DFT results

With r2SCAN, we obtain for NbSiO₄ [I4₁/amd, No. 141] a theoretical E_g of 0.9 eV. With HSE06, we obtain for rutile-type ZrO2 [P42/mnm] a theoretical E_g of 5.2 eV. In experiments on ZrO2 (P21/c), the band gap is 5.5 eV.